At the DFT (r2SCAN) level, MgIn2S4 (magnesium indium sulfide) (P-42m) shows a static dielectric constant of 8.3. According to DFT (PBEsol), MgIn2Te4 (P-42m) (remark: doubtful) has a static dielectric constant of 12.6. According to r2SCAN+D3(BJ)-ATM, beryllium zinc telluride (BeZn3Te4) (P-43m) has a static dielectric constant of 9.8. According to DFT (PBEsol), KHClI (Pm) has a static dielectric constant of 5.3. At the DFT (PBEsol) level, rubidium iridium sulfide (RbIrS2) (R-3m) (on the lattice of KIrS2) shows a static dielectric constant of 10.9. According to DFT (r2SCAN), BaSbBiO6 (P312) has a static dielectric constant of 10.4. At the DFT (r2SCAN) level, ordered Mg0.5Zn0.5Se (Pmn2_1) shows a static dielectric constant of 7.9. According to DFT (PBEsol), ordered YSc0.5In0.5N2 (Pmmm) (remark: doubtful) has a static dielectric constant of 143.1. According to DFT (r2SCAN), K2Li2SnTe4 (Fmm2) (+3.6% biaxial strain in the (001) plane, other dimensions held) has a static dielectric constant of 10.9. At the DFT (r2SCAN) level, Ba2Cu3AgO4 (C2/m) shows a static dielectric constant of 15.4. At the DFT (PBEsol) level, ordered Cd0.25Hg0.25Zn0.5S (P-42m) (remark: doubtful) shows a static dielectric constant of 11.8. According to r2SCAN+D3(BJ), Ba4PoTe3 (Pm-3m) has a static dielectric constant of 11.4. At the DFT (PBEsol) level, NaAsS2 (Pm) (remark: doubtful) shows a static dielectric constant of 23.1. At the DFT (PBEsol) level, monoclinic zinc tungstate (+2.4% uniaxial strain along [001]) shows a static dielectric constant of 20.2. In experiments on unstrained ZnWO4 (P2/c), the static permittivity is 15 (microwave permittivity). At the DFT (PBEsol) level, ordered Ba0.5Sr0.5ScTe3 (Cm) (remark: doubtful) shows a static dielectric constant of 19.5. At the DFT (LDA) level, β-beryllium oxide shows a static dielectric constant of 6.7. In the lab, BeO (P63mc) shows a static permittivity of 6.4 (ceramic, 298 K). At the DFT (r2SCAN) level, Zr2TiPt3GeSi2 (Imm2) (+1.5% shear strain between [010] and [001]) shows a static dielectric constant of 20.2. At the DFT (PBEsol) level, SnBaLi2Te2Se2 (Fmm2) (remark: doubtful) shows a static dielectric constant of 12.1. At the DFT (LDA) level, Ca3AsBr3 (Pm-3m) shows a static dielectric constant of 11.1. At the DFT (r2SCAN) level, ordered Al0.25Ga0.75O (P1) shows a static dielectric constant of 7.2. According to DFT (PBEsol), Mg5Se2Te3 (I-4m2) (+0.8% uniaxial strain along [001]) has a static dielectric constant of 7.8. According to DFT (PBEsol), AgScSeTe (R-3m) (remark: doubtful) has a static dielectric constant of 26.5. At the DFT (PBEsol) level, Zn3MoO6 (R3) (+2% biaxial strain in the (0001) plane) (remark: doubtful: two programs disagree under PBEsol) shows a static dielectric constant of 16.2. At the DFT (r2SCAN) level, aluminum scandium oxide (AlSc3O6) (R3) shows a static dielectric constant of 17.0.